Calculated properties

Crystal & Space group & Case & lab value & Method & Remark & Result \\
\hline
D022 vanadium trialuminide & - & (112) surface & - & DFT (r2SCAN) & - & surface energy 1.71 J/m² \\
tetragonal Mg2Si2Sm & P4/mmm & - & - & r²SCAN, Reuss's bound at 300 K & - & Reuss bulk modulus at 300 K by r2SCAN 69.7 GPa \\
SnV$_2$O$_6$ & P4$_2$/mnm, no. 136 & - & - & r²SCAN+rVV10 & - & density 5.58 g/cm³; energy above competing phases 27 meV/atom; cohesive energy 5.79 eV/atom \\
Na6PdSn2 & R-3m & (11-26) surface & - & DFT (LDA) & - & surface energy 0.42 J/m² \\
Sc$_4$AsTe$_3$ & Cmmm, no. 65 & (201) surface & - & RPBE & - & adsorption energy of whole NH3 in RPBE -0.67 eV \\
CaGd4O7 & C2/m & - & - & hybrid DFT (HSE06) & - & calculated band gap 4.07 eV \\
Ba$_3$Rh$_4$Zn$_4$ & I-43m, no. 217 & (411) surface & - & DFT (r2SCAN) & - & surface energy 1.06 J/m² \\
Ag$_2$BeSnSe$_4$ & I-42m, no. 121 & - & - & DFT (r2SCAN) & - & shear modulus 18 GPa; Young's modulus 50 GPa \\
SrPd$_2$Sb$_2$ & P4/nmm, no. 129 & (112) surface & - & r²SCAN+rVV10 & - & work function 4.06 eV \\
CuPtO$_2$ & Pmna, no. 53 & - & - & DFT (r2SCAN) & - & shear modulus 49 GPa; Young's modulus 134 GPa \\
Mg$_2$Si$_{45}$B & R3, no. 146 & no spin & - & DFT (r2SCAN) & - & density 2.11 g/cm³; cohesive energy 4.45 eV/atom; states at Fermi level 0.131 per eV per atom \\
KSrTa2O6 & P4/mmm & (110) surface & - & r²SCAN+rVV10 & - & surface energy 1.41 J/m² \\
alpha-trimagnesium diantimonide & - & - & volume 26.18 Å³/atom (diffraction) & r²SCAN+rVV10 & - & volume 25.9 Å³ per atom \\
Zr$_3$Si$_2$ & P4/mbm, no. 127 & - & density 5.86 g/cm³ (D5_a tetragonal) & DFT-PBEsol & - & density 6.02 g/cm³; energy above competing phases -32 meV/atom; states at Fermi level 0.81 per eV per atom \\
ScPd$_4$Au$_4$ & I4/mmm, no. 139 & (101) surface & - & DFT (r2SCAN) & - & work function 4.88 eV \\
Ti$_6$CN$_2$ & P4$_2$/mnm, no. 136 & (110) surface & - & DFT (r2SCAN) & on (110), next to Ti & barrier to splitting adsorbed NH3 in r2SCAN 0.26 eV; energy of NH3's fragments side by side in r2SCAN -3.68 eV; transition-state energy for splitting NH3 in r2SCAN -0.976 eV \\
KMg5Sn2 & Immm & - & - & RPBE & - & adsorption energy of OH by RPBE -1.66 eV; adsorption energy of Cl by RPBE -2.07 eV; adsorption energy of Cl less that of OH by RPBE -0.41 eV \\
ScNiAl & P-62m, no. 189 & (10-11) surface, no spin & - & DFT (r2SCAN) & - & surface energy 1.77 J/m² \\
NiPdSb$_6$ & C2/m, no. 12 & - & - & r²SCAN+rVV10 & - & bulk modulus 81 GPa \\
YInTe$_3$ & Ama2, no. 40 & - & - & r²SCAN+rVV10 & - & volume 37.9 Å³ per atom \\
SnIrSe & P2$_1$/c, no. 14 & - & - & hybrid DFT (HSE06) & - & calculated band gap 0.93 eV \\
Hf$_2$CSb & P6$_3$/mmc, no. 194 & (0001) surface & - & DFT (r2SCAN) & - & adsorption energy of H by r2SCAN -1.55 eV; adsorption energy of N by r2SCAN -2.98 eV; adsorption energy of H less that of N by r2SCAN 1.43 eV \\
Ca$_2$CrO$_4$ & Pbca, no. 61 & (100) surface & - & r²SCAN+U & - & surface energy 0.96 J/m² \\
NdScSn & I4/mmm, no. 139 & - & - & DFT (r2SCAN) & - & shear modulus 40 GPa; Young's modulus 99 GPa \\
delafossite silver gallate & R-3m, no. 166 & (01-12) surface & - & DFT (r2SCAN) & - & surface energy 0.82 J/m² \\
cadmium fluorosulfate & P-3, no. 147 & - & - & r²SCAN+rVV10 & - & density 3.29 g/cm³; energy above competing phases -35 meV/atom; cohesive energy 4.05 eV/atom \\
TbCoSi$_2$ & Cmcm, no. 63 & (110) surface & - & DFT (r2SCAN) & on (110), nearest to Si and Tb & barrier to splitting adsorbed NH3 in r2SCAN 0.91 eV; energy of NH3's fragments side by side in r2SCAN -1.37 eV; transition-state energy for splitting NH3 in r2SCAN -0.137 eV \\
orthorhombic DyGaPd2 (101) & Pnma & - & - & DFT (r2SCAN) & on (101), with the saddle 0.84 eV below the gas & barrier to splitting gaseous H2S in r2SCAN 0.00 eV \\
Sc$_3$As$_2$ & Pnma, no. 62 & (013) surface & - & DFT (r2SCAN) & - & adsorption energy of whole H2 in r2SCAN -0.27 eV \\
Pd$_4$CdSi$_2$ & P4$_2$/mnm, no. 136 & - & - & DFT (r2SCAN) & - & bulk modulus 146 GPa \\
Ag$_4$CrIr$_3$(SO$_4$)$_8$ & P-1, no. 2 & - & - & r²SCANh & - & volume 12.5 Å³ per atom \\
Ta2VO6 & P42/mnm & - & - & DFT-PBEsol & - & density 8.32 g/cm³; energy above competing phases 21 meV/atom \\